DFT results

NaBa3SbO6 (R-3c) | DFT-PBE (remark: doubtful: it includes the strain energy of another functional's geometry) | ΔH$_f$ -2.23 eV atom⁻¹
NaZnSb (sodium zinc antimonide), (100) thin film, thickness ~11 Å, In replacing the outermost Na atoms | DFT-HSE06 | calculated band-gap energy 0.00 eV
ordered Sn$_{0.75}$Ge$_{0.25}$O$_2$ (Cmmm) | DFT-PBEsol | a-axis lattice constant 6.603 Å | lattice parameter b 6.632 Å | c 6.262 Å
GaAlP2 (R3m), neutral Al vacancy, 28-atom cell, from the pure elements | DFT-PBE | defect formation enthalpy ΔH$_f$ 2.95 eV
fluorite-type BaF$_2$, La replacing Ba, 1 in every 8 substituted | DFT-r2SCAN | substitution energy 1.38 eV
SnSSe (P$\bar{3}$m1) | DFT (LDA) | calculated largest eigenvalue gap in the neighborhood of the Fermi level 0.369 eV | calculated HOMO-LUMO energy gap ΔE$_{HL}$ 0.369 eV [experimental value: SnSSe (alloy, P-3m1): band gap = 1.59 eV (nanostructure, diffuse reflectance)]
rock-salt ZrN (Fm$\bar{3}$m), S replacing N, 1 in every 16 substituted | DFT-PBE | electronic density of states near the Fermi level (within about 0.4 eV) 0.315 states/eV per atom
(11$\bar{2}$0) ZnGeN$_2$ surface (P3m1), 8.0-Å-thick slab | DFT-PBEsol | electron affinity (EA) 5.22 eV
PbSiCSn (Cm) | DFT-r2SCAN | density 6.802 g/cc | ⟨d$_{NN}$⟩ 2.263 Å | a-axis lattice constant 17.27 Å | lattice parameter b 3.371 Å | c 9.526 Å | β angle of the conventional unit cell 104.8 deg
Ru$_5$Si$_3$ (ruthenium silicide) (Pbam), neutral vacant Ru site (next to 8 Ru and 6 Si), 32-atom supercell, Si-rich conditions | revTPSS (remark: doubtful: it includes the strain energy of another functional's geometry) | defect formation enthalpy ΔH$_f$ 1.86 eV
PdSeS (Pca21), (100) surface, 5.8 Å film | DFT-PBEsol | ⟨d$_{NN}$⟩ 2.279 Å | distance between the top and bottom atomic planes of the slab 4.570 Å | minimum atomic pair distance r$_{min}$ 2.277 Å
SrPd$_2$BiP (strontium palladium bismuth phosphide) (I4mm) | DFT (LDA) | electronic density of states near the Fermi level (within about 0.2 eV) 0.449 states/eV per atom
CdGa$_2$GeN$_4$ (I$\bar{4}$), Ag replacing Cd, +1.5% biaxial strain in the (001) plane, 1/4 doping | DFT-PBEsol (remark: doubtful) | total spin moment per cell 0.333 Bohr magnetons | highest spin moment of any atom 0.077 Bohr magnetons
Sc3In2GaN6 (C2/m) | DFT-r2SCAN | mean atomic volume 11.5 Å³/atom
intermetallic YScPt$_2$Bi$_2$ (P$\bar{4}$m2), Sn replacing Bi (site 2 of 2), 1 in every 8 substituted | rVV10 (remark: doubtful: it includes the strain energy of another functional's geometry) | substitution energy -0.47 eV
Ti2CoAl3 (P4mm) | MACE-MPA-0 (machine-learned potential) | G$_{VRH}$ 53.36 GPa | VRH-averaged elastic modulus E 141.2 GPa | stiffness matrix element C11 191.0 GPa | stiffness matrix element C12 93.42 GPa | stiffness matrix element C13 119.6 GPa | stiffness matrix element C33 150.8 GPa
BN (P$\bar{6}$m2), isolated sheet, 3-layer slab | rev-vdW-DF2 | cleavage energy E$_{cl}$ 0.38 J m-2
TiPdSi$_2$ (titanium palladium silicide) (Pmc2$_1$) | DFT-PBE (remark: without LO-TO splitting) | highest Γ-point phonon frequency 411 cm⁻¹
ordered Ga$_{0.5}$Al$_{0.5}$N (P3m1), Fe replacing Ga (site 1 of 2), 1 in every 8 substituted | DFT-PBE | total spin moment per cell 5 Bohr magnetons | highest spin moment of any atom 3.443 Bohr magnetons
Cd2HgZn5S8 (Pm) | Stillinger-Weber (force field) | K$_0$ 83 GPa
Sc$_3$C$_2$F (P$\bar{3}$m1), neutral vacant Sc site (6-fold site), 24-atom host supercell | DFT-PBEsol (remark: doubtful: the moment doesn't fit the electron count, so bands are partly filled on this k-mesh) | calculated largest eigenvalue gap in the neighborhood of the Fermi level 0.357 eV | calculated HOMO-LUMO energy gap ΔE$_{HL}$ 0.000 eV
ordered PbS$_{0.6}$Se$_{0.4}$ (C2/m), neutral vacant Pb site (site 3 of 3), 30-atom cell, μ$_i$ = μ$_i$(pure element) | DFT (LDA) (remark: doubtful: it includes the strain energy of another functional's geometry) | defect formation enthalpy ΔH$_f$ 2.48 eV
LiNbO$_2$ (lithium niobium oxide) (P6$_3$/mmc), Zr replacing Nb, +1% biaxial strain in the (0001) plane, 1/8 doping | DFT-PBEsol (remark: doubtful) | total spin moment per cell 0.000 Bohr magnetons | highest spin moment of any atom 0.000 Bohr magnetons
SnBiSbTe$_4$ (R3m), neutral vacant Bi site, 28-atom cell, μ$_i$ = μ$_i$(pure element) | rev-vdW-DF2 | defect formation enthalpy ΔH$_f$ 1.83 eV
ordered Ga$_{0.8}$Al$_{0.2}$P$_{0.4}$As$_{0.6}$ (R3m) | DFT-r2SCAN | hole effective mass (harmonic mean over directions) 0.200 mₑ
TaMo$_2$CrN$_4$ (tantalum molybdenum chromium nitride) (P$\bar{6}$m2), neutral vacant Ta site, 32-atom cell, μ$_i$ = μ$_i$(pure element) | TPSS (remark: doubtful: it includes the strain energy of another functional's geometry) | defect formation enthalpy ΔH$_f$ 3.02 eV
InGaAs2 (P3m1), (11-20) surface, 4.2 Å film | DFT-PBEsol | calculated E$_g$ (direct) 1.738 eV [experimental value: Ga0.5In0.5As (alloy, F-43m): band gap = 0.72 eV (polycrystal, 300 K, direct, n = 5e16 to 2.5e18 cm-3, photoconductivity)]
InGaAsSb (R3m), (11-20) surface, 4.4 Å film | DFT-PBE | calculated E$_g$ (direct) 1.485 eV
AgIn (P3m1) | DFT-PBEsol | a-axis lattice constant 3.176 Å | c 9.319 Å | density 9.085 g/cc | ⟨d$_{NN}$⟩ 2.869 Å | minimum atomic pair distance r$_{min}$ 2.821 Å
SnPtS4 (P3m1), neutral Pt-on-S antisite (site 4 of 4), 24-atom cell, from the pure elements | DFT-PBE (remark: doubtful: it includes the strain energy of another functional's geometry) | defect formation enthalpy ΔH$_f$ 1.49 eV
intermetallic AuCuSn$_2$ (P$\bar{6}$m2), Bi replacing Sn (next to 6 Au), 1 in every 16 substituted | DFT-PBEsol | electronic density of states near the Fermi level (within about 0.4 eV) 0.332 states/eV per atom
TeS$_3$ (Im$\bar{3}$m), I replacing Te, 1 in every 8 substituted | DFT-PBE | electronic density of states near the Fermi level (within about 0.4 eV) 0.619 states/eV per atom